Simulation summary

compound	space group	case	functional	remark	theoretical band-gap energy [eV]	expt.
ZrSi2O6	C2, monoclinic	uniaxial strain ε = +3.6% along [010]	DFT-PBE	-	5.3	-
SnMoSe4	P-6m2	-1% biaxial strain in the (0001) plane	rev-vdW-DF2	-	0.0	-
zirconium titanate	Cmmm, orthorhombic	-	GLLB-SC	-	4.4	ZrTiO4 (alloy, Pbcn): band gap = 3.65 eV (diffuse reflectance at room temperature)
cubic PbZrO3	Pm-3m	at 8 GPa	DFT-PBE	-	2.5	-
AlBN2	C2/m, monoclinic	-	DFT-HSE06	-	4.1	-
Mo2S3Se	P-3m1	+1% biaxial strain in the (0001) plane	GLLB-SC	-	0.9	Mo2S3Se (alloy, P63/mmc): optical gap = 1.79 eV (1 layer, photoluminescence)
barium aluminum tantalate	Fm-3m, cubic	-	HSE06@PBE	-	5.5	-
marcasite-type osmium diantimonide	-	uniaxial strain ε = +2% along [100]	GW (G0W0@PBE)	-	0.7	unstrained OsSb2 (Pnnm): band gap = 0.2 eV
ZrTi3O8	P2/m	-	GW (G0W0@PBE)	-	3.4	-
LaYAl2O6	P4/mmm, tetragonal	under +0.75% shear between [110] and [001]	HSE06@PBE	-	4.8	-
sodium yttrium tetrafluoride	R-3m, rhombohedral	uniaxial strain ε = +0.5% along [0001]	DFT-PBE	-	6.8	-
1T-hafnium(IV) sulfide	P-3m1, trigonal	under +0.75% shear between [1-100] and [0001]	DFT-PBEsol	-	0.7	unstrained HfS2 (P-3m1): band gap = 1.9 eV
Sn4Ge3	C2/m	+2.4% biaxial strain in the (010) plane	LDA (VWN)	-	0.0	-
cobaltous chloride	P-3m1, trigonal	at the lattice parameters of CoBr2	rev-vdW-DF2	-	0.3	unstrained CoCl2 (R-3m): optical gap = 3.35 eV (single crystal, charge-transfer absorption edge)
W4BO	I-4m2, tetragonal	-	DFT-PBEsol	-	0.0	-
cubic sodium tetrathioantimonate	-	-	HSE06@PBE	-	3.1	-
Li2PdC2	P-3m1, trigonal	-	DFT-PBE	doubtful: so small a gap may close between the k-points	0.0	-
MgPbO2	P4/nmm, tetragonal	-	HSE06@PBE	-	2.8	-
In4SbP3	P-43m, cubic	-	DFT-PBEsol	-	0.0	-
Sn3PtS7Se	R3m, rhombohedral	+1% axial strain along [0001] at fixed cross-section	HSE06@PBE	-	1.5	-
WMoS2Se2	-	sheet, isotropic in-plane strain of +3.2%	DFT-PBEsol	-	1.0	-
HfW2Mo3N6	P-3m1, trigonal	P = 2 GPa	DFT-PBEsol	-	0.0	-
TiWIr3Ni3	Pmm2, orthorhombic	-	DFT-PBE	-	0.0	-
BaCO3	Pnma	-	r2SCAN+D3(BJ)	-	4.8	-